Task: estimate the LAK result for In₃AlP₂As₂ (Pmm2, No. 25).
Answer: volume 27 Å³/atom

Q: What does GFN1-xTB (tight binding) give for B₄N₃P (Imm2, No. 44) (remark: doubtful)?
A: The mean electron mass is 0.74 m_e.

Task: estimate the r2SCAN+D3(BJ) result for ZrSe2 (I41/amd).
Answer: energy of formation -1.4 eV/atom

Task: estimate the GFN1-xTB (tight binding) result for ordered AlP₀.₃₇₅As₀.₆₂₅ (R3m, No. 160) (+2% biaxial strain in the (0001) plane).
Answer: energy relative to the unstrained cell 7.127 meV/atom and mean in-plane stress, positive in tension 2.566 GPa

Q: What does EAM (force field) give for Au (C2/m, No. 12) (remark: doubtful)?
A: The volume is 17 Å³/atom.
Measurements on Au (Fm-3m) find a volume of 16.88 Å³/atom (293 K, diffraction).

Q: What does DFT (PBEsol) give for Al₅Co₂MnPtNi (Pm, No. 6)?
A: The net moment is 0.1 μB/atom.

Task: estimate the MS2 result for MgCdGa₂Al₂O₈ (Imm2, No. 44) (-1% uniaxial strain along [100]).
Answer: hole mass (harmonic mean over directions) 1.773 m_e

Q: What does SevenNet-0 (machine-learned potential) give for Cs₂ThF₆ (P-62m, No. 189)?
A: The bulk modulus is 40 GPa.

Task: estimate the optB88-vdW result for Heusler MgNi2In (Fm-3m) (+1.5% biaxial strain in the (001) plane, other dimensions held).
Answer: calculated band gap 0.0 eV

Task: estimate the DFT (LDA) result for PdPtSi (P-62m).
Answer: density of states within about 0.2 eV of the Fermi level 0.182 states/eV per atom

Task: estimate the PBEsol+D3(BJ) result for Bi₂O₂Se (I4/mmm, No. 139).
Answer: calculated smallest direct gap 1.499 eV

Task: estimate the PET-OMAD-S (machine-learned potential) result for Ta₃VW₂N₆ (Pmm2, No. 25).
Answer: energy of formation -1.0 eV/atom

Task: estimate the DFT (PBEsol) result for Ti2MoCN2 (Imm2) (on the lattice of Ti2HfCN2).
Answer: mean distance to the nearest neighbour 2.136 Å and mean distance from the Mo site to its 6 nearest neighbours 2.203 Å

Task: estimate the SevenNet-l3i5 (machine-learned potential) result for Sc₂InN₃ (Immm, No. 71) (-3.6% uniaxial strain along [100]).
Answer: volume 12 Å³/atom

Task: estimate the SevenNet-l3i5+D3(BJ) (machine-learned potential) result for Sr₃In₃Si₂TaO₁₄ (P321, No. 150).
Answer: volume 15 Å³/atom

Task: estimate the DFT (PBE) result for Ge₅Si (P3m1, No. 156) (+2.25% biaxial strain in the (11-20) plane).
Answer: lattice constant a 4.101 Å, lattice constant c 10.11 Å, density 4.483 g/cm³, mean distance to the nearest neighbour 2.485 Å, shortest distance from Si to its first shell of neighbours 2.471 Å and longest distance from Si to its first shell of neighbours 2.506 Å

Q: What does PET-OMat-S+D3(BJ) (machine-learned potential) give for cubic diamond (C) (+3% biaxial strain in the (110) plane, other dimensions held)?
A: The lowest optical phonon at the zone centre (negative if imaginary) is 1160 cm⁻¹.

Task: estimate the PBEsol+D3(BJ) result for ZnSnO₂ (P4mm, No. 99).
Answer: mean electron mass 0.33 m_e

Q: What does DFT (LDA) give for SnPt₂MoS₈ (Cm, No. 8) (remark: doubtful: it includes the strain energy of another functional's geometry)?
A: The energy of formation is -0.5 eV/atom.

Task: estimate the RPBE result for BaCaNb₂O₆ (Imm2, No. 44) (remark: doubtful: it includes the strain energy of another functional's geometry).
Answer: energy of formation -2.7 eV/atom

Task: estimate the PET-OMat-S (machine-learned potential) result for NbSiCSn (Pmm2).
Answer: volume 17 Å³/atom

Q: What does DFT (PBEsol) give for Ca3Ru2O7 (I4/mmm) (remark: doubtful)?
A: The largest spin moment on one atom is 1.246 μB.
When Ca3Ru2O7 (orthorhombic double-layered perovskite, AF-b phase, Cmc21) is measured, the ordered moment is 1.8 μB (single crystal, for Ru, 3.5 K, magnetic neutron diffraction).

Q: What does PET-MAD-S 1.6 (machine-learned potential) give for In₂Ga₂Sb₃F₃ (R3, No. 146) (remark: without LO-TO splitting)?
A: The top optical phonon is 399 cm-1.

Q: What does PET-OMAD-S (machine-learned potential) give for TiSi (Cmmm)?
A: The volume is 14 Å³/atom.

Q: What does optB88-vdW give for CuAu-I-type GaSb₀.₅As₀.₅ (-1.6% biaxial strain in the (100) plane) (remark: without LO-TO splitting)?
A: The top optical phonon is 246 cm-1.

Q: What does DFT (PBE) give for LuScPCl (R3m)?
A: The density of states within about 0.2 eV of the Fermi level is 0.397 states/eV per atom and the mean Fermi velocity is 4.291 10⁵ m/s.

Q: What does DFT (PBEsol) give for PtNiSi₂ (Pmn2₁, No. 31) (+1.5% uniaxial strain along [010], other dimensions held)?
A: The mean distance to the nearest neighbour is 2.353 Å, the shortest distance from Ni to its first shell of neighbours is 2.353 Å and the longest distance from Ni to its first shell of neighbours is 2.826 Å.

Q: What does optB88-vdW give for LiAg₂ (P-3m1, No. 164)?
A: The volume is 17 Å³/atom.

Task: estimate the DFT (PBEsol) result for ordered Sc₀.₅Al₀.₅N (P3m1, No. 156).
Answer: volume 12 Å³/atom

Task: estimate the r2SCAN+rVV10 result for Pd₃Nb₂Te₈ (Pbam, No. 55) (remark: doubtful: the gap is so narrow that the bands may be inverted).
Answer: hole mass (harmonic mean over directions) 0.553 m_e

Task: estimate the optB88-vdW result for GeSi15 (Amm2) (+1% biaxial strain in the (010) plane) (remark: doubtful).
Answer: mean electron mass 0.28 m_e

Q: What does DFT (PBE) give for Na2IrO3 (C2/m)?
A: The energy of formation is -1.2 eV/atom.